Calculated properties

HfCo6Ge3Si3 (P-6m2) was studied in PET-OMat-S (machine-learned potential), where its volume equals 12.6 Å³ per atom.
Within rSCAN, GaAlSb2 (gallium aluminum antimonide) (P-4m2) is found to have a volume of 29.1 Å³ per atom.
Within rigid-ion Morse (force field), cubic SrTiO3 (Pm-3m) (+0.5% uniaxial strain along [111]) is found to have a volume of 12.1 Å³ per atom. Experimentally, unstrained SrTiO3 (Pm-3m) has a volume of 11.91 Å³/atom (diffraction).
LiTaO3 (lithium tantalum oxide) (R-3c) (+2% uniaxial deformation along [0001]) was studied in CHGNet 0.3.0 (machine-learned potential), where its volume equals 11.1 Å³ per atom. Experimentally, unstrained LiTaO3 (R3c) has a volume of 10.57 Å³/atom (293 K, diffraction).